DFT results

Cu1 In2 Sn1 [Fm-3m, cubic] / MACE-MPA-0 (machine-learned potential) / cell volume per atom: 23.6 Å³/atom
Li1 Sb1 Zn1 [P4/nmm, tetragonal], +0.5% biaxial strain in the (100) plane / PBE / total energy per atom referenced to zero strain: -0.017 meV atom⁻¹
Pb2 Se3 Sn1 [P-3m1, trigonal] / PBE / enthalpy of formation: -0.52 eV atom⁻¹
Hg5 Pb1 Se1 Te5 [P3m1, trigonal] / PBE / enthalpy of formation: -0.16 eV atom⁻¹
As1 Ga2 P1 [Pm, monoclinic], +1.2% biaxial strain in the (010) plane / LDA / calculated band gap: 0.84 eV [observed: unstrained As1 Ga2 P1 (alloy, F-43m): band gap = 2.0 eV (300 K)]
Ag1 F4 Sc1 [R-3m, rhombohedral] / PBE / m<sub>e</sub>*: 0.65 m_0
RuV3O8 [Cmmm], -1.5% uniaxial strain along [001], other dimensions held / PET-OMat-S (machine-learned potential) (remark: doubtful: it relaxed to a cell whose proportions differ from the given one's by over 8%) / total energy per atom referenced to zero strain: 2.584 meV atom⁻¹ / longitudinal stress in uniaxial tension (+) or compression (−): -5.324 GPa
Sn3 Sr1 [Pm-3m, cubic] / MACE-MPA-0 (machine-learned potential) / enthalpy of formation: -0.39 eV atom⁻¹